DFT results

## InGa2BAs4 [P3m1]
PET-OMat-S (machine-learned potential) results
c11: 96.42 GPa
c12: 43.93 GPa
c13: 33.72 GPa
c33: 151.6 GPa
c44: -26.62 GPa

## Pb2SSe [#156]
r2SCAN results
c11: 53.85 GPa
c12: 57.98 GPa
c13: 10.52 GPa
c33: 67.99 GPa
c44: 12.66 GPa

## bcc cobalt
PBE results
remark: doubtful: the cell is unstable against strain in DFT
c11: 180.8 GPa
c12: 206.8 GPa
c44: 131.9 GPa

## In2CeAs2 [P-3m1]
PET-OMat-S (machine-learned potential) results
c11: 57.61 GPa
c12: 69.89 GPa
c13: 28.44 GPa
c33: 78.37 GPa
c44: 21.60 GPa

## sodium indate (NaInO2) [#166]
PBE results
remark: doubtful: the cell is unstable against strain in DFT
c11: 144.2 GPa
c12: 53.50 GPa
c13: 36.78 GPa
c33: 236.0 GPa
c44: -24.52 GPa

## rutile titanium dioxide [#136]
PET-OMAD-S+D3(BJ) (machine-learned potential) results
c11: 174.7 GPa
c12: 296.2 GPa
c13: 161.7 GPa
c33: 483.6 GPa
c44: 119.3 GPa
observed: C11 = 273 GPa (rutile, single crystal, 293 K), C12 = 176 GPa (rutile, single crystal, 293 K), C13 = 146 GPa (rutile, 298 K), C33 = 480 GPa, C44 = 123.8 GPa (rutile, single crystal)

## body-centered cubic nickel
RPBE results
remark: doubtful: the cell is unstable against strain in DFT
c11: 127.8 GPa
c12: 201.7 GPa
c44: 146.9 GPa

## cubic niobium nitride
CHGNet 0.3.0 (machine-learned potential) results
c11: 279.1 GPa
c12: 207.3 GPa
c44: -1.57 GPa
observed: C11 = 608 GPa (295 K, neutron scattering), C12 = 134 GPa (295 K, neutron scattering), C44 = 117 GPa (295 K, neutron scattering)